DFT-r2SCAN run on MgHg4SeTe4 (space group #44) finished: ΔHf = -0.40 eV per atom
PET-OMat-S (machine-learned potential) run on MgHgS2 (space group #8), (001) plane strained biaxially by +2% finished: V/N = 25.3 Å³ per atom
DFT-r2SCAN run on Sc3MnPd4 (space group #123) finished: ΔHf = -0.68 eV per atom
WC run on GaAl2P2As (space group #156) finished: computed smallest valence-to-conduction band gap at the same k-point = 1.266 eV
HSE06+D3(BJ) run on C7H3F2N (space group #11), P = 1 GPa finished: computed bandgap energy = 4.29 eV
DFT-r2SCAN run on Pb2SSe (space group P3m1) finished: density = 6.331 g cm⁻³, nearest-neighbor distance averaged over all atoms = 2.902 Å, a = 5.097 Å, c = 6.126 Å, mean distance between the lead site and the 4 closest atoms = 2.942 Å
HSE06+D3(BJ) run on C9H5F3MoO3 (space group #1), P = 2 GPa (remark: without LO-TO splitting) finished: maximum zone-center phonon frequency (no LO-TO splitting) = 3322 cm⁻¹ [expt.: C9H5F3MoO3 (P1) at ambient pressure: highest zone-centre phonon = 3126 cm⁻¹ (ATR infrared spectroscopy)]
DFT-HSE06 run on Fe5Cd (space group #65), in the Fe5Zn lattice finished: computed bandgap energy = 0.00 eV
DFT-HSE06 run on ScInSe2 (space group P-3m1) finished: computed bandgap energy = 0.00 eV
DFT-r2SCAN run on NpRh2Ge2 (space group #139), (110) plane strained biaxially by +1.5% finished: magnetic moment = 0.87 μB per atom
DFT-PBEsol run on Rb2PbSe2O8 (space group #166) finished: computed smallest valence-to-conduction band gap at the same k-point = 3.781 eV
DFT (LDA) run on hcp argon finished: directional harmonic mean hole mass ⟨1/mh*⟩⁻¹ = 2.010 m0